First-principles data

Crystal; Space group; Case; lab value; Method; Remark; Result
AuSnF8; C2/c; -; -; r2SCAN meta-GGA; -; "maximum local magnetic moment 0.40 μB; saturation magnetic polarisation J_s 0.00 T; energy of the lowest non-ferromagnetic order relative to the ferromagnetic state -1 meV per magnetic atom"
Ba2CoTaO6; I4/mmm; -; -; r²SCAN+U; -; "maximum local magnetic moment 2.99 μB; saturation magnetic polarisation J_s 0.00 T; energy of the lowest non-ferromagnetic order relative to the ferromagnetic state -28 meV per magnetic atom"
rhombohedral Na1 O6 Ru1 Sr3; R3̄c, no. 167; -; volume 13.94 Å³/atom (diffraction); r2SCAN meta-GGA; -; volume per atom 14 Å3/atom
hexagonal Al2 Hf3 Pt3; P6₃/mcm, no. 193; -; -; r2SCAN meta-GGA; -; formation energy -1.1 eV per atom
Mg(BF4)2; P-3m1; -; -; vdW-DF-cx; -; formation energy -3.1 eV per atom
hexagonal Cr1 Na2 Nb1 O4; P6₃/mmc, no. 194; -; -; r2SCAN meta-GGA; -; formation energy -2.4 eV per atom
orthorhombic Mn2 O4 Pb1; C222₁, no. 20; -; -; r²SCAN+U+rVV10; -; formation energy -1.8 eV per atom
tetragonal Hf1 La2 N2 O2; I4/mmm, no. 139; -; -; DFT (PBE); -; formation energy -2.3 eV per atom
monoclinic Cl4 Sc2 Zr1; C2/m, no. 12; -; -; HSE06 hybrid DFT; -; theoretical band gap 0.6 eV
tetragonal B1 F4 I1 Mg1; P4₂/ncm, no. 138; -; -; r2SCAN meta-GGA; -; "mass density 3.27 g cm⁻³; energy above the convex hull of competing phases 31 meV per atom; crystal binding energy relative to isolated atoms 4.63 eV per atom"
rhombohedral B2 Ni1 O6 Ti1; R3̄, no. 148; -; -; r²SCAN+U; -; "maximum local magnetic moment 1.73 μB; saturation magnetic polarisation J_s 0.00 T; energy of the lowest non-ferromagnetic order relative to the ferromagnetic state -1 meV per magnetic atom"
LiCaAuC4; C2; -; -; DD-r²SCANH with spin-orbit coupling; -; theoretical band gap 4.2 eV
orthorhombic H2 O3 V1; Imm2, no. 44; -; -; r²SCAN+U+rVV10; the magnetic order is undecided; "maximum local magnetic moment 0.73 μB; saturation magnetic polarisation J_s 0.00 T; energy of the lowest non-ferromagnetic order relative to the ferromagnetic state 0.0 meV per magnetic atom"
Cs5Cd2Tl10; C2/m; temperature: 1200; -; PET-MAD, by heating in classical dynamics; -; lowest temperature at which the thermally averaged structure changes symmetry on heating in MD with a foundation-model potential 150 K
monoclinic F7 O1 Sb1 Se1; Cm, no. 8; -; -; r2SCAN meta-GGA; -; net spin moment 0.0 Bohr magnetons per atom
orthorhombic Ni1 O6 Ta2; Immm, no. 71; -; -; DFT (PBE); -; formation energy -2.3 eV per atom
cubic Cl2 Cu5 Fe3 O6; I4̄3m, no. 217; -; -; r2SCAN meta-GGA; -; net spin moment 0.0 Bohr magnetons per atom
Hg2Ni3F12; R-3; -; -; r²SCAN+U; -; net spin moment 0.0 Bohr magnetons per atom
cubic Ac2 Fe1 Li1 O6; Fm3̄m, no. 225; -; -; r²SCAN+U; -; "maximum local magnetic moment 2.67 μB; saturation magnetic polarisation J_s 0.00 T; energy of the lowest non-ferromagnetic order relative to the ferromagnetic state -12 meV per magnetic atom"
rhombohedral B2 Ca1 O6 Sn1; R3̄, no. 148; -; volume 10.96 Å³/atom (diffraction); DFT (PBE); -; volume per atom 11 Å3/atom
monoclinic Be1 Cl3 I1 K2; P2₁, no. 4; -; -; r2SCAN meta-GGA; -; "mass density 2.44 g cm⁻³; energy above the convex hull of competing phases 26 meV per atom; crystal binding energy relative to isolated atoms 3.36 eV per atom"
tetragonal Ca2 Mg1 N2; I4/mmm, no. 139; -; -; r²SCAN+rVV10; -; "mass density 2.62 g cm⁻³; crystal binding energy relative to isolated atoms 4.01 eV per atom; DOS at E_F 0.015 per eV per atom"
orthorhombic Au1 Cs2 F1 O1; Cmcm, no. 63; -; -; HSE06 hybrid DFT; -; theoretical band gap 2.5 eV
cubic In1 Li1 Pt2; Fm3̄m, no. 225; -; -; r2SCAN meta-GGA; -; volume per atom 16 Å3/atom
Y2NiPbP; P63/mmc; -; -; r2SCAN meta-GGA; -; net spin moment 0.0 Bohr magnetons per atom
Cu2GeO4; I-42m; -; -; r2SCAN meta-GGA; -; "mass density 5.21 g cm⁻³; energy above the convex hull of competing phases 113 meV per atom; crystal binding energy relative to isolated atoms 4.39 eV per atom"
rhombohedral O6 Pb3 W1; R3̄, no. 148; -; -; r2SCAN meta-GGA; -; net spin moment 0.0 Bohr magnetons per atom
cubic Cs1 O12 W4; F4̄3m, no. 216; -; -; DFT (PBEsol); -; formation energy -2.2 eV per atom
trigonal Ir1 S2; P3̄m1, no. 164; -; -; r2SCAN meta-GGA; -; net spin moment 0.0 Bohr magnetons per atom
monoclinic Fe1 O8 Ta1 V2; Cm, no. 8; -; -; r²SCAN+U; -; mass density 5.28 g cm⁻³
VCrRh6; Pmmn; double counting: fixed, kelvin: 600; -; PBEsol+DMFT at 600 K with a fixed double counting, paramagnetic; -; "paramagnetic DMFT band gap 0.0 eV; correlation-induced mass enhancement calculated with DMFT 1.5; linear specific-heat coefficient γ (DMFT, per f.u.) 23.6 mJ/(mol K²); long-time μ_loc (DMFT) 1.2 μB; instantaneous local moment (DFT+DMFT) 2.50 μB"
monoclinic Ag1 I2 O6; P2₁/c, no. 14; -; -; r²SCAN+rVV10; -; net spin moment 0.0 Bohr magnetons per atom